Computed values

ZnMgSr2F8 (P4/mmm, No. 123), superlattice period 2 + 2 / SevenNet-l3i5 (machine-learned potential) / atomic volume: 13.7 A^3/atom
PtSSe, nanosheet, 2L, parallel, top-layer Se over bottom-layer S / PBE+D3(BJ) / a: 3.619 Å / avg. NN distance r_NN: 2.442 Å / vertical height h between the lowest and highest atoms: 8.643 Å / distance between the centres of the two layers: 6.072 Å
MoSSe, nanosheet, 2L, parallel, top-layer S over bottom-layer Mo / rev-vdW-DF2 / binding energy per unit area between the two layers: 0.361 J/m^2
Ta2Co (Fm-3m, No. 225) / revTPSS / near-Fermi-level density of states (DOS, window half-width ≈ 0.4 eV): 1.008 states/eV per atom / spin polarisation near the Fermi level: 21.29 % / maximum spin magnetic moment on a single atom: 0.710 Bohr magnetons
germanium carbide, nanosheet, parallel-stacked bilayer, C on top of C / LDA / binding energy per unit area between the two layers: 0.071 J/m^2
VGeSe4 (P-3m1, No. 164), superlattice period 1 + 1 / PBE+D3(BJ) (remark: doubtful: the average over energy may be far from the value at the Fermi level itself, and can even change the other way) / near-Fermi-level density of states (DOS, window half-width ≈ 0.4 eV): 0.503 states/eV per atom
CdCuBe4 (F-43m, No. 216) / SCAN (remark: doubtful) / near-Fermi-level density of states (DOS, window half-width ≈ 0.4 eV): 0.145 states/eV per atom
indium (P63/mmc, No. 194) / r²SCAN / atomic volume: 26.4 A^3/atom; vs observed: In (I4/mmm): volume = 26.14 Å³/atom (diffraction)
InGaPSb (Pmm2) / MACE-MPA-0 (machine-learned potential) / atomic volume: 28.0 A^3/atom
GaCu3 (P63/mmc, No. 194) / SevenNet-0 (machine-learned potential) / atomic volume: 12.6 A^3/atom
PtNiFe2B4 (Pm, No. 6), superlattice period 1 + 1 / PET-OMat-S (machine-learned potential) / G_Hill: 100.1 GPa / VRH Young's modulus: 264.6 GPa / highest Γ-point phonon frequency of the simulation cell: 687.1 1/cm / ν (Hill average): 0.321 / polycrystalline P-wave velocity: 6.243 km/s / polycrystalline shear wave velocity: 3.203 km/s
HfTiSi2 (Pmc21), 3 + 3 superlattice / rev-vdW-DF2 / near-Fermi-level density of states (DOS, window half-width ≈ 0.4 eV): 0.363 states/eV per atom
ZrGeSi (Fdd2) / GGA-PBEsol / calculated bandgap energy: 0.00 eV
MoWSe2S2 (P3m1, No. 156), superlattice period 4 + 4 / PBE+D3(BJ) / hole eff. mass (directional harmonic avg.): 0.759 mₑ
Bi2Se2Te, nanosheet / PBE0@PBE / E_vac − E_VBM: 6.56 eV
In2SbBi (R3m, No. 160) / GGA-PBEsol / atomic volume: 36.2 A^3/atom
SnSSe, nanosheet, two monolayers stacked with a 180° twist, selenium above selenium / r2SCAN+D3(BJ) / calculated bandgap energy: 1.13 eV
Bi2SeTe2, nanosheet, two monolayers stacked with a 180° twist, tellurium above tellurium / r2SCAN+D3(BJ) (remark: doubtful) / electron affinity χ: 5.12 eV
MoTiNb2N4 (P-3m1, No. 164), superlattice period 1 + 1 / GGA-PBE / volumetric mass density: 7.669 g/cc / avg. NN distance r_NN: 2.184 Å / a: 2.913 Å / lattice parameter c: 11.36 Å / mean bond length at the Mo site for 6-fold coordination: 2.190 Å / mean bond length at the Ti site for 6-fold coordination: 2.151 Å
SnGeTeSe (Pm, No. 6) / LDA (remark: doubtful: the gap is so narrow that the bands may be inverted) / electron effective mass: 0.18 mₑ
double perovskite barium manganese tungstate / GGA-PBEsol / maximum spin magnetic moment on a single atom: 4.374 Bohr magnetons; vs observed: ordered moment = 4.5 μB (for Mn, give or take 0.1, at 2 K, by neutron diffraction, on a powder)
tungsten disulfide, nanosheet, 2L, parallel, top-layer S over bottom-layer W / HSE06@PBE (remark: doubtful) / electron affinity χ: 3.58 eV
WTaCN (Pmm2, No. 25) / PET-OMAD-S (machine-learned potential) / atomic volume: 10.5 A^3/atom
ZnMgO2 (Pmc21, No. 26) / GGA-PBE / electron effective mass: 0.26 mₑ
ZnMgSi2S6 (P1, No. 1), superlattice period 1 + 1 / PET-OMAD-S+D3(BJ) (machine-learned potential) / G_Hill: 17.33 GPa / VRH Young's modulus: 45.02 GPa / highest Γ-point phonon frequency of the simulation cell: 614.9 1/cm / ν (Hill average): 0.299 / polycrystalline P-wave velocity: 4.656 km/s / polycrystalline shear wave velocity: 2.493 km/s
SnTaBa2O6 (R-3m, No. 166), superlattice period 2 + 2 / GGA-PBEsol / E_form: -2.64 eV per atom
Cd2TeSe (P4/mmm, No. 123), superlattice period 1 + 1 / GGA-PBEsol (remark: doubtful) / near-Fermi-level density of states (DOS, window half-width ≈ 0.4 eV): 0.292 states/eV per atom
Nb2AsP (Imm2) / GGA-PBEsol / near-Fermi-level density of states (DOS, window half-width ≈ 0.4 eV): 0.274 states/eV per atom
VNbTa2C2 (P3m1, No. 156), superlattice period 2 + 2 / SevenNet-0 (machine-learned potential) / E_form: -0.54 eV per atom
Ge2SbScSe5, nanosheet / r²SCAN / calculated bandgap energy: 0.88 eV
VAsBr, nanosheet / PBE+D3(BJ) / maximum spin magnetic moment on a single atom: 0.769 Bohr magnetons
Mg3AsP (P3m1), 1 + 1 superlattice / GGA-PBEsol / E_form: -0.62 eV per atom